Computed values

tetragonal ScV2 intermetallic (space group #139), (110) surface, d_slab = 9.0 Å / DFT (r2SCAN) / E_surf: 2.08 J/m²
hexagonal AuTa4C2P (space group #187), neutral Au monovacancy, supercell of 32 atoms / DFT (r2SCAN) (remark: doubtful: the result may have an error that comes from the set-up or the analysis) / average outward displacement of the defect's nearest neighbors: -0.013 angstrom
Cd5ZnO6 (space group C2/m), (010) surface, 4.9 Å film / hybrid DFT (HSE06) / computed band gap Eg: 0.00 eV; vs lab value: Cd5ZnO6 (alloy, Fm-3m): band gap 1.09 eV (film, ARPES)
tetragonal NiAl4 intermetallic (space group #139), (110) surface, d_slab = 5.9 Å / HISS (remark: doubtful: it includes the strain energy of another functional's geometry) / E_surf: 1.46 J/m²
monoclinic ordered Cs0.5K0.5LiCdO2 (space group #8) / hybrid DFT (HSE06) / Cs–neighbour distance averaged over the 15 closest atoms: 3.331 angstrom / K–neighbour distance averaged over the 15 closest atoms: 3.247 angstrom
MgHgS2, (010) film, about 9 Å thick (on the ordered crystal's own axes), with Zn for the outermost Hg / DFT (r2SCAN) / ionisation energy: 6.26 eV
orthorhombic ordered InP0.8Sb0.2 (space group #44) / DFT-PBEsol / ΘD (elastic): 266.2 K
rhombohedral lead cadmium tin selenide (Pb2CdSnSe4) (space group #160), (11-20) surface, d_slab = 4.2 Å / hybrid DFT (HSE06) / EA: 3.11 eV
Mg3Y3PtSi2 (space group P31m), Zn substituting for Si, 1 in 12 / DFT-PBEsol / mean density of states in a window of roughly ±0.4 eV centred on EF: 0.441 states/eV per atom
orthorhombic zinc tantalum oxide (ZnTa2O6) (space group #44) / r2SCAN+rVV10 / formation energy from the elements: -2.78 eV atom⁻¹
tetragonal Y8Sn5Bi intermetallic (space group #82), neutral Y-on-Sn antisite (site 2 of 2), supercell of 28 atoms / SCAN / mean density of states in a window of roughly ±0.4 eV centred on EF: 0.729 states/eV per atom
Zr3Ti4N7 (space group R-3m) / MACE-MPA-0 (machine-learned potential) / formation energy from the elements: -1.72 eV atom⁻¹
NbCo6Al5 (space group Cmmm), (010) surface, 6.1 Å film / DFT-PBEsol / average nearest-neighbor distance: 2.443 angstrom / film thickness (nucleus to nucleus): 4.233 angstrom / minimum interatomic distance: 2.397 angstrom
SnGe2Si5 (space group Amm2), Ga substituting for Sn, 1 in 4 / hybrid DFT (HSE06) / computed occupied-unoccupied gap: 0.000 eV
hexagonal potassium barium antimonide (KBaSb) (space group #194), (11-20) surface, d_slab = 8.9 Å / MS2 / ionisation energy: 2.80 eV
Mo2AsP (space group P-6m2), neutral Mo-on-As antisite, 36-atom cell / HISS / mean density of states in a window of roughly ±0.4 eV centred on EF: 0.324 states/eV per atom
monoclinic HgCd2Se2Te (space group #8) / DFT-PBEsol (remark: without LO-TO splitting) / maximum zone-center phonon frequency (no LO-TO splitting): 185 cm-1
orthorhombic nickel zirconium germanide (Ni2Zr2Ge3) (space group #63), (010) surface, d_slab = 8.5 Å / DFT-PBEsol / WF: 4.33 eV
tetragonal Mo8Ru intermetallic (space group #139), (110) surface, d_slab = 6.6 Å / DFT (r2SCAN) / computed band gap Eg: 0.00 eV
Sr3Al2O6 (space group I4/mmm), S substituting for O (next to 2 Al), 1 in 24 / vdW-DF (remark: doubtful: it includes the strain energy of another functional's geometry) / substitution energy E_sub: 4.45 eV
trigonal CaAu2AgAl2 intermetallic (space group #164), (11-20) surface, d_slab = 6.6 Å / DFT-PBEsol / E_surf: 1.16 J/m²
SrMg2InSn (space group I4mm), (100) surface, 11.7 Å film / HISS / computed band gap Eg: 0.00 eV
TiRuSi (space group P-62m) / SevenNet-0 (machine-learned potential) / formation energy from the elements: -0.88 eV atom⁻¹
Sr4Mn3ReSi4 (space group I-42m) / DFT (r2SCAN) / compression modulus: 27 GPa